{"formula": "AgHg2GaS4", "sg": "I-42m", "xc": "DFT-HSE06", "remark": "without LO-TO splitting", "highest phonon wavenumber at q = 0 (without LO–TO splitting) [cm-1]": 336}
{"formula": "MgCdSi2P4", "sg": "I-4, tetragonal", "xc": "r2SCANh", "remark": "without LO-TO splitting", "highest phonon wavenumber at q = 0 (without LO–TO splitting) [cm-1]": 488}
{"formula": "TaO(AsO4)", "sg": "Pnma, orthorhombic", "xc": "DFT-HSE06", "remark": "without LO-TO splitting", "highest phonon wavenumber at q = 0 (without LO–TO splitting) [cm-1]": 1097}
{"formula": "CdIn3AsTe4", "sg": "P1", "xc": "DFT-r2SCAN", "remark": "without LO-TO splitting", "highest phonon wavenumber at q = 0 (without LO–TO splitting) [cm-1]": 214}
{"formula": "GaAlSb2", "sg": "P-4m2, tetragonal", "xc": "DFT-r2SCAN", "remark": "without LO-TO splitting", "highest phonon wavenumber at q = 0 (without LO–TO splitting) [cm-1]": 329}
{"formula": "Ga4GeSb2Se", "sg": "I-4, tetragonal", "xc": "DFT-r2SCAN", "remark": "without LO-TO splitting", "highest phonon wavenumber at q = 0 (without LO–TO splitting) [cm-1]": 271}
{"formula": "CsRb2Ho(PO4)2", "sg": "P-3m1, trigonal", "xc": "DFT-r2SCAN", "remark": "without LO-TO splitting", "highest phonon wavenumber at q = 0 (without LO–TO splitting) [cm-1]": 1142}
{"formula": "spinel CdAl2O4", "xc": "r2SCAN0", "remark": "without LO-TO splitting", "highest phonon wavenumber at q = 0 (without LO–TO splitting) [cm-1]": 822}
{"formula": "chalcopyrite CdSnP2", "sg": "I-42d, tetragonal", "xc": "DFT-r2SCAN", "remark": "without LO-TO splitting", "highest phonon wavenumber at q = 0 (without LO–TO splitting) [cm-1]": 345}
{"formula": "Ti2SnO6", "sg": "P42/mnm, tetragonal", "xc": "DFT-r2SCAN", "remark": "without LO-TO splitting", "highest phonon wavenumber at q = 0 (without LO–TO splitting) [cm-1]": 793}
{"formula": "RbNbO(P2O7)", "sg": "P21/c, monoclinic", "xc": "DFT-r2SCAN", "remark": "without LO-TO splitting", "highest phonon wavenumber at q = 0 (without LO–TO splitting) [cm-1]": 1288}
{"formula": "BaIn2O4", "sg": "Pnma, orthorhombic", "xc": "r2SCAN+rVV10", "remark": "without LO-TO splitting", "highest phonon wavenumber at q = 0 (without LO–TO splitting) [cm-1]": 560}
{"formula": "Hg3BeTe4", "sg": "P-43m, cubic", "xc": "r2SCAN+rVV10", "remark": "without LO-TO splitting", "highest phonon wavenumber at q = 0 (without LO–TO splitting) [cm-1]": 394}
{"formula": "Zn3Al2Te6", "sg": "R3, rhombohedral", "xc": "HSEsol", "remark": "without LO-TO splitting", "highest phonon wavenumber at q = 0 (without LO–TO splitting) [cm-1]": 324}
{"formula": "In3AlN4", "sg": "Cm", "xc": "DFT-r2SCAN", "remark": "without LO-TO splitting", "highest phonon wavenumber at q = 0 (without LO–TO splitting) [cm-1]": 645}
{"formula": "NaGaGe2O6 pyroxene", "xc": "r2SCANh", "remark": "without LO-TO splitting", "highest phonon wavenumber at q = 0 (without LO–TO splitting) [cm-1]": 952}
{"formula": "Ca2LaTaO6", "sg": "Pc, monoclinic", "xc": "r2SCANh", "remark": "without LO-TO splitting", "highest phonon wavenumber at q = 0 (without LO–TO splitting) [cm-1]": 766}
{"formula": "SrZn2O3", "sg": "Cmc21, orthorhombic", "xc": "DFT-r2SCAN", "remark": "without LO-TO splitting", "highest phonon wavenumber at q = 0 (without LO–TO splitting) [cm-1]": 567}
{"formula": "BiSbTeSe2", "sg": "R3m, rhombohedral", "xc": "r2SCAN+rVV10", "remark": "without LO-TO splitting", "highest phonon wavenumber at q = 0 (without LO–TO splitting) [cm-1]": 183, "measured": "highest zone-centre phonon 186.6 cm⁻¹ (5 K, polarised Raman scattering)"}
{"formula": "Ca3CdO4", "sg": "Cmmm, orthorhombic", "xc": "r2SCANh", "remark": "without LO-TO splitting", "highest phonon wavenumber at q = 0 (without LO–TO splitting) [cm-1]": 490}
{"formula": "BaCa2RhO5", "sg": "Immm, orthorhombic", "xc": "DFT-r2SCAN", "remark": "without LO-TO splitting", "highest phonon wavenumber at q = 0 (without LO–TO splitting) [cm-1]": 744}
{"formula": "Cu2ZnSiTeS3", "sg": "Cm, monoclinic", "xc": "DFT-r2SCAN", "remark": "without LO-TO splitting", "highest phonon wavenumber at q = 0 (without LO–TO splitting) [cm-1]": 482}
{"formula": "CdGe2O5", "sg": "P-1, triclinic", "xc": "DFT-r2SCAN", "remark": "without LO-TO splitting", "highest phonon wavenumber at q = 0 (without LO–TO splitting) [cm-1]": 869}
{"formula": "Li3Co3Ge6O16", "sg": "P21, monoclinic", "xc": "r2SCAN+U", "remark": "without LO-TO splitting", "highest phonon wavenumber at q = 0 (without LO–TO splitting) [cm-1]": 748}
{"formula": "Na2ZnGeO4", "sg": "Pc, monoclinic", "xc": "r2SCANh", "remark": "without LO-TO splitting", "highest phonon wavenumber at q = 0 (without LO–TO splitting) [cm-1]": 792}
{"formula": "Ca4Ta2O9", "sg": "P-3c1, trigonal", "xc": "r2SCANh", "remark": "without LO-TO splitting", "highest phonon wavenumber at q = 0 (without LO–TO splitting) [cm-1]": 788}
{"formula": "CdZn4O5", "sg": "Cmc21, orthorhombic", "xc": "DFT-r2SCAN", "remark": "without LO-TO splitting", "highest phonon wavenumber at q = 0 (without LO–TO splitting) [cm-1]": 550}
{"formula": "Zn2TeS", "sg": "I-42d", "xc": "HSEsol", "remark": "without LO-TO splitting", "highest phonon wavenumber at q = 0 (without LO–TO splitting) [cm-1]": 308}
{"formula": "KInO2", "sg": "R-3m", "xc": "r2SCANh", "remark": "without LO-TO splitting", "highest phonon wavenumber at q = 0 (without LO–TO splitting) [cm-1]": 500}
{"formula": "SnO2", "sg": "P3121, trigonal", "xc": "DFT-HSE06", "remark": "without LO-TO splitting", "highest phonon wavenumber at q = 0 (without LO–TO splitting) [cm-1]": 848, "measured": "SnO2 (rutile, P42/mnm): highest zone-centre phonon 779.2 cm⁻¹ (powder, Raman)"}
{"formula": "Ca2Ti3O8", "sg": "C2/m, monoclinic", "xc": "DFT-r2SCAN", "remark": "without LO-TO splitting", "highest phonon wavenumber at q = 0 (without LO–TO splitting) [cm-1]": 698}
{"formula": "ilmenite-type AgSbO3", "xc": "r2SCANh", "remark": "without LO-TO splitting", "highest phonon wavenumber at q = 0 (without LO–TO splitting) [cm-1]": 672}